Calculated properties

HSE06 hybrid DFT run on Ag1 As1 Sr1 (space group P6_3/mmc) finished: calculated lowest direct bandgap = 0.374 eV
MS0 run on AuInTe2 (space group P1), +0.8% biaxial strain in the (001) plane finished: calculated lowest direct bandgap = 1.041 eV
r2SCAN meta-GGA run on cubic perovskite cesium magnesium chloride, at 4 gigapascals finished: calculated lowest direct bandgap = 5.641 eV [observed: CsMgCl3 (P63/mmc) at ambient pressure: band gap 8.5 eV]
CAM-B3LYP run on Cs1 F6 Ga1 Sn1 (space group P1), uniaxially strained by -3.6% along [001] (remark: doubtful: this method may have relaxed the cell to another structure than the given one) finished: calculated lowest direct bandgap = 9.174 eV
HSE06 hybrid DFT run on Mg2Cd2STe3 (space group Pmm2) finished: calculated lowest direct bandgap = 1.971 eV
HISS run on Ca2Pb3O8 (space group C2/m) finished: calculated lowest direct bandgap = 3.271 eV
HSE06+D3(BJ) run on Sb4 Se3 (space group Pnma), at 1 gigapascals finished: calculated lowest direct bandgap = 1.586 eV
HSE06+D3 run on arsenic triselenide (space group R-3m), +3.6% (0001) biaxial strain finished: calculated lowest direct bandgap = 0.609 eV, strain energy E_s = 22.71 meV/atom, ⟨σ_∥⟩ (tension positive) = 4.269 GPa [observed: unstrained As2Se3 (phase not stated): smallest direct gap 2.0 eV (single crystal, 300 K, optical absorption)]
evGW0@r2SCAN run on B2 Ge1 Mg1 N4 (space group I-42m), uniaxially strained by +2.4% along [100] finished: calculated lowest direct bandgap = 4.557 eV
r2SCAN+SOC run on Cu3 Sc3 Se8 Si1 (space group P-4), -3.6% (001) biaxial strain finished: calculated lowest direct bandgap = 1.613 eV
HSE06 hybrid DFT run on MgHg3Te4 (space group I-42m) finished: calculated lowest direct bandgap = 0.731 eV
HSE06 hybrid DFT run on Ag2 S1 Se3 Si1 Zn1 (space group Cm), -1.6% (100) biaxial strain finished: calculated lowest direct bandgap = 1.729 eV, strain energy E_s = 3.747 meV/atom, ⟨σ_∥⟩ (tension positive) = -1.586 GPa
HSE06 hybrid DFT run on Ag1 La1 S1 Se1 (space group R-3m) finished: calculated lowest direct bandgap = 2.586 eV, harmonic mean of the directional hole effective masses = 0.915 m₀
r2SCAN+D3(BJ) run on Al2 As3 B1 (space group I-4m2), -1.5% (001) biaxial strain finished: calculated lowest direct bandgap = 1.243 eV
DFT-LDA run on KYS2 (space group R-3m), +2% biaxial strain in the (11-20) plane finished: calculated lowest direct bandgap = 2.646 eV
HSE06 hybrid DFT run on Hg2 Mg2 Se1 Te3 (space group P3m1) finished: calculated lowest direct bandgap = 0.531 eV, harmonic mean of the directional hole effective masses = 0.208 m₀
PBE0 run on rock-salt CdS (space group Fm-3m), +1% uniaxial strain along [111] finished: calculated lowest direct bandgap = 3.141 eV [observed: unstrained CdS (hexagonal, P63mc): band gap 2.42 eV]
HSE06 hybrid DFT run on Cl2 Hf1 I4 Rb2 (space group C2/m), uniaxially strained by -0.5% along [100] finished: calculated lowest direct bandgap = 3.432 eV
r2SCAN meta-GGA run on Co1 Cs2 F1 S2 (space group P-3m1), uniaxially strained by +2.25% along [0001] finished: calculated lowest direct bandgap = 1.442 eV
r2SCAN meta-GGA run on B1 N4 P1 Si1 (space group R3) finished: calculated lowest direct bandgap = 5.223 eV
r2SCAN meta-GGA run on zinc-blende ZnS (space group F-43m), +1.6% biaxial strain in the (110) plane, other dimensions held finished: calculated lowest direct bandgap = 2.502 eV [observed: ZnS (sphalerite, F-43m): band gap 3.8 eV (p-type)]
TASK run on Li1 Na2 Sb1 (space group F-43m) finished: calculated lowest direct bandgap = 3.088 eV
r2SCAN meta-GGA run on MgHgSe2 (space group P-4m2), +3.6% biaxial strain in the (001) plane finished: calculated lowest direct bandgap = 1.001 eV
HSE06 hybrid DFT run on C1 Si7 (space group I-42m), at 7.5 gigapascals finished: calculated lowest direct bandgap = 0.905 eV